Simulation summary

PBE run on LaNi2Ge2 in Fmmm (remark: doubtful) finished: density of states within about 0.4 eV of the Fermi level = 0.757 states/eV per atom
PBEsol run on WMoO6 in P4cc finished: lattice constant a = 5.212 Å, lattice constant c = 7.933 Å
r²SCAN run on AlCu₃ in Pmmm finished: density of states within about 0.4 eV of the Fermi level = 0.273 states/eV per atom
PBE+D3(BJ) run on ordered GaS₀.₂₅Se₀.₇₅ in Cm finished: volume = 23.7 Å³/atom
PBE run on CGeSi₂ in P4̄m2, neutral Si antisite on the C site, 32-atom host supercell finished: density of states within about 0.4 eV of the Fermi level = 0.152 states/eV per atom
HSE06@PBE run on ClNa(110) surface, d_slab = 8.0 Å finished: computed smallest direct gap = 5.586 eV; vs observed: bulk ClNa (rock-salt, Fm-3m): band gap = 8.5 eV (approximate)
SevenNet-0 (machine-learned potential) run on ferroelectric LiO₃Ta(112̄0) surface in R3c, d_slab = 10.3 Å finished: surface energy = 1.14 J/m2
HSE06 run on InN(112̄0) surface, d_slab = 7.1 Å finished: ionization energy = 5.87 eV
LDA run on AlBNSb in R3m, (11-20) surface, 8.5 Å film finished: density of states within about 0.2 eV of the Fermi level = 0.118 states/eV per atom
AM05 run on In₂Sb₃ in P3̄m1 (remark: doubtful: it includes the strain energy of another functional's geometry) finished: formation energy = 0.07 eV/atom
rSCAN run on ordered Cd₀.₇₅Hg₀.₂₅S in Amm2, Ag on the Hg site, 1 of 4 replaced (remark: doubtful: it includes the strain energy of another functional's geometry) finished: substitution energy = 1.03 eV
PET-MAD-S 1.6 (machine-learned potential) run on Ru3RhAl4 in Im-3m finished: formation energy = -0.86 eV/atom
r²SCAN run on C₂GePb₃(112̄0) surface in P3m1, d_slab = 8.0 Å (remark: doubtful: it includes the strain energy of another functional's geometry) finished: surface energy = 0.61 J/m2
r²SCAN run on ordered AlP₀.₅As₀.₂₅Sb₀.₂₅ in R3m finished: computed band gap = 0.62 eV
PBEsol run on BaH₆Pb(112̄0) surface in R3̄m, d_slab = 10.9 Å finished: distance between the film's outermost nuclei = 9.863 Å, shortest distance between two atoms = 1.893 Å
PBE run on N₂W(112̄0) surface in P6₃/mmc, d_slab = 7.3 Å (remark: doubtful: it includes the strain energy of another functional's geometry) finished: surface energy = 3.42 J/m2
PET-MAD-S 1.6 (machine-learned potential) run on Ga3AlAs3Sb in Amm2, Hg substituting for Al, 1 in 4 finished: substitution energy = 1.34 eV
PBEsol run on Rh(111) surface, d_slab = 8.8 Å finished: computed band gap = 0.00 eV; vs observed: bulk Rh (Fm-3m): band gap = 0 eV (a metal, no gap)
PBE run on In2PAs in P3m1, (11-20) surface, 6.4 Å film finished: ionization energy = 5.32 eV
PBE run on ordered Hf₀.₅Zr₀.₅O₂ in P4̄m2, N on the O site (next to 2 Hf), biaxial ε∥ = -1% on (001), 6.25% N finished: net spin moment of the cell = 1 μB, largest spin moment on one atom = 0.415 μB
PBE run on delafossite AgAlO₂(112̄0) surface in R3̄m, d_slab = 5.8 Å finished: ionization energy = 5.34 eV
HSE06@PBE run on C₂HfSi in P3m1 finished: computed widest gap near the Fermi level = 1.651 eV, computed gap between filled and empty levels = 1.651 eV
PBE+D3 run on PbSi5C6 in P3m1, neutral O interstitial, 36-atom cell, from the pure elements (remark: doubtful: it includes the strain energy of another functional's geometry) finished: formation energy = 0.15 eV
LDA run on Si₅Sn(010) surface in Imm2, hydrogen-terminated film, 5.9 Å thick (remark: doubtful: it includes the strain energy of another functional's geometry) finished: surface energy relative to the bulk and H2 molecules = 0.072 J/m²
PBE run on B4N3P in Cm, C substituting for N (site 2 of 3), 1 in 15 finished: density of states within about 0.4 eV of the Fermi level = 0.088 states/eV per atom
PBEsol run on thenardite (Na₂O₄S) finished: volume = 12.7 Å³/atom; vs observed: volume = 12.67 Å³/atom (diffraction)
HSE06 run on ordered AlP₀.₅As₀.₅(112̄0) surface in R3m, d_slab = 9.9 Å finished: electron affinity = 4.41 eV
PBE run on Al₂GaN₃ in R3, neutral N vacancy defect (site 1 of 4), 48-atom simulation cell, with respect to the elemental phases finished: formation energy = 6.11 eV
PET-OMat-S (machine-learned potential) run on SnSi3 in P3m1, (11-20) surface, 4.0 Å film, hydrogen-capped finished: surface energy relative to the bulk and H2 molecules = 0.078 J/m²
r²SCAN run on ordered Cd₀.₇₅Zn₀.₂₅Se in P3m1 finished: computed widest gap near the Fermi level = 1.117 eV, computed gap between filled and empty levels = 1.117 eV
PBE+D3(BJ) run on ordered MoS₁.₅Se₀.₅ in P2/m, free-standing 2D crystal, 2L finished: hole mass (harmonic mean over directions) = 1.284 m_e
PET-MAD-S 1.6 (machine-learned potential) run on ReSTe in F4̄3m finished: volume = 21.3 Å³/atom; vs observed: volume = 21.19 Å³/atom (diffraction)